{"formula": "orthorhombic NaAgIn2S4 (103)", "sg": "Imma", "xc": "r2SCAN meta-GGA", "remark": "perhaps lowered by a distortion", "surface energy [J/m2]": 0.51}
{"formula": "cubic NiP2 (111)", "case": "spin polarization neglected", "xc": "r2SCAN meta-GGA", "work function [eV]": 5.09}
{"formula": "triclinic HfW24O50", "sg": "P1", "xc": "r2SCAN+U", "calculated band gap [eV]": 0.89}
{"formula": "trigonal LaAlTeO6", "sg": "P312", "case": "temperature: 300", "xc": "HSE06 hybrid DFT", "lattice thermal conductivity along c at 300 K by the Boltzmann equation in HSE06 [W/(m K)]": 7.39}
{"formula": "trigonal Tl2CdO2", "sg": "P-3m1", "xc": "r2SCAN+rVV10", "density [g/cm³]": 10.00, "energy above competing phases [meV/atom]": 6, "cohesive energy [eV/atom]": 3.27}
{"formula": "Rb2Pb2O3", "sg": "I213", "xc": "HSE06 hybrid DFT", "calculated least direct gap [eV]": 2.61, "calculated band gap with spin-orbit coupling [eV]": 1.93, "density [g/cm³]": 6.11, "energy above competing phases [meV/atom]": -59}
{"formula": "rhombohedral Ti3B2C2", "sg": "R-3m", "xc": "DFT (PBEsol)", "phonon-limited resistivity at 300 K along the best direction [μΩ cm]": 7.55, "ratio of the highest to the lowest resistivity by direction": 1.08, "phonon-limited resistivity at 77 K by Ziman's formula [μΩ cm]": 0.22, "rise of the phonon-limited resistivity with temperature at 300 K [% per K]": 0.566, "Drude lifetime of the electrons at 300 K [fs]": 47.2, "plasma energy in PBEsol [eV]": 3.62}
{"formula": "monoclinic Tl4RaSe7", "sg": "Pc", "xc": "HSE06 hybrid DFT", "calculated least direct gap [eV]": 1.07, "calculated band gap with spin-orbit coupling [eV]": 1.00}
{"formula": "cubic MgHf6N8", "sg": "Fm-3m", "xc": "r2SCAN meta-GGA", "least plasma energy over polarisations [eV]": 5.32, "ratio of the second-greatest to the greatest of the three principal plasma energies": 1, "share of sunlight that a flat surface absorbs [%]": 48, "transmittance of daylight through a film 10 nm thick [%]": 90, "plasmonic quality −ε1/ε2 at 633 nm": 0.00, "reflectance at 633 nm [%]": 3}
{"formula": "orthorhombic Sc2O3", "sg": "Pna21", "xc": "r2SCAN meta-GGA", "shear modulus [GPa]": 51, "Young's modulus [GPa]": 138, "lab value": "Sc2O3 (Ia-3): shear modulus = 90.5 GPa (on a polycrystal), Young's modulus = 225 GPa (ceramic)"}
{"formula": "tetragonal Cs8Te", "sg": "I4/m", "xc": "r2SCAN meta-GGA", "energy of formation [eV/atom]": -0.36}
{"formula": "trigonal Mg2VO3", "sg": "P-3m1", "xc": "r2SCAN meta-GGA", "density [g/cm³]": 4.32, "energy above competing phases [meV/atom]": 12, "cohesive energy [eV/atom]": 5.49}
{"formula": "GaSeCl", "sg": "P3m1", "xc": "r2SCAN+rVV10", "energy of formation [eV/atom]": -1.03}
{"formula": "TaSbO5", "sg": "P21/c", "case": "temperature: 300", "xc": "Boltzmann equation in PET-MAD, on a structure that the potential relaxed and DFT didn't", "mean lattice thermal conductivity at 300 K by the Boltzmann equation in a learned potential [W/(m K)]": 15.39, "lattice thermal conductivity in its best direction at 300 K by the Boltzmann equation in a learned potential [W/(m K)]": 18.91, "lattice thermal conductivity in its worst direction at 300 K by the Boltzmann equation in a learned potential [W/(m K)]": 11.95, "ratio of the best direction's lattice thermal conductivity to the worst's at 300 K by the Boltzmann equation in a learned potential": 1.58, "mean lattice thermal conductivity with one isotope of each element at 300 K by the Boltzmann equation in a learned potential [W/(m K)]": 15.41, "mean width of the phonons, as a share of their frequency, at 300 K by the Boltzmann equation in a learned potential [%]": 0.90}
{"formula": "orthorhombic LaDyTi2O5S2", "sg": "Cmmm", "xc": "r2SCAN meta-GGA", "shear modulus [GPa]": 62, "Young's modulus [GPa]": 161}
{"formula": "stishovite (SiO2)", "case": "temperature: 300", "xc": "Boltzmann equation in the hybrid HSE06", "mean lattice thermal conductivity at 300 K by the Boltzmann equation in HSE06 [W/(m K)]": 87.10, "lattice thermal conductivity in its worst direction at 300 K by the Boltzmann equation in HSE06 [W/(m K)]": 67.78, "ratio of the best direction's lattice thermal conductivity to the worst's at 300 K by the Boltzmann equation in HSE06": 1.86, "mean width of the phonons, as a share of their frequency, at 300 K by the Boltzmann equation in HSE06 [%]": 0.45, "share of the lattice thermal conductivity that is tunnelling between modes at 300 K by the Boltzmann equation in HSE06 [%]": 0.46, "lab value": "thermal conductivity = 80 W/(m K) (single crystal, 295 K, time-domain thermoreflectance)"}
{"formula": "trigonal PbDyBi3Si3O13", "sg": "P3", "xc": "r2SCAN meta-GGA", "volume [Å³/atom]": 13.8}
{"formula": "tetragonal LaYBeSiO6", "sg": "P4/nmm", "xc": "HSE06 hybrid DFT", "volume [Å³/atom]": 9.7}
{"formula": "tetragonal Sn3Ge", "sg": "P-4m2", "xc": "Meep, on r2SCAN", "contrast of the mask's dense lines [%]": 93.0, "mask's difference in best focus between two pitches [nm]": 17.1}
{"formula": "Bi2Ti2O7", "sg": "P21", "xc": "r2SCAN+U", "energy of formation [eV/atom]": -2.44}
{"formula": "triclinic HoS2", "sg": "P-1", "xc": "HSE06 hybrid DFT", "remark": "4f levels left out", "calculated least direct gap [eV]": 3.25}
{"formula": "monoclinic BeAl4S7", "sg": "C2/m", "xc": "r2SCAN meta-GGA", "volume [Å³/atom]": 17.7}
{"formula": "trigonal ZrTiTe4", "sg": "P-3m1", "case": "spin-orbit: if heavy", "xc": "Eliashberg theory (on r2SCAN's linear response, with PBEsol's spin-orbit correction)", "superconducting temperature by isotropic Eliashberg theory [K]": 0.0, "superconducting temperature by anisotropic Eliashberg theory in r2SCAN, with any correction for spin-orbit coupling [K]": 0.0, "electron-phonon coupling λ": 0.30, "logarithmic mean energy of the phonons that couple in r2SCAN, with any correction for spin-orbit coupling [meV]": 12.0, "Sommerfeld coefficient γ in r2SCAN, with any correction for spin-orbit coupling [mJ/(mol K²)]": 5.26, "product of λ and the phonons' mean square energy in r2SCAN, with any correction for spin-orbit coupling [meV²]": 57}
{"formula": "monoclinic Y2Sc3S6", "sg": "C2/m", "xc": "r2SCAN+rVV10", "net moment [μB/atom]": 0.00}
{"formula": "hexagonal YAs (10-10)", "sg": "P63/mmc", "xc": "r2SCAN meta-GGA", "work function [eV]": 4.15}
{"formula": "CaSi3F", "sg": "P-3m1", "xc": "r2SCAN meta-GGA", "shear modulus [GPa]": 57, "Young's modulus [GPa]": 140}
{"formula": "hexagonal ScZn2", "sg": "P63/mmc", "xc": "DFT (PBEsol)", "bulk modulus [GPa]": 93}
{"formula": "Zr5Al2SiN", "sg": "C2/m", "xc": "r2SCAN meta-GGA", "volume [Å³/atom]": 17.9}
{"formula": "orthorhombic Ta2Mo4C3N3", "sg": "Imm2", "xc": "phonons alone in PBEsol, at 300 K, with spin-orbit coupling", "phonon-limited resistivity at 300 K, with spin-orbit coupling [μΩ cm]": 10.57, "mean free path of electrons at 300 K, with spin-orbit coupling [nm]": 31.2}
{"formula": "tetragonal WOF4 (140)", "sg": "I4/m", "xc": "r2SCAN+U+rVV10", "surface energy [J/m2]": 0.13}
{"formula": "monoclinic ZnAlF5", "sg": "C2/c", "xc": "r2SCAN meta-GGA", "shear modulus [GPa]": 45, "Young's modulus [GPa]": 111}
{"formula": "Fe5AlS8", "sg": "F-43m", "xc": "r2SCAN meta-GGA", "volume [Å³/atom]": 17.8}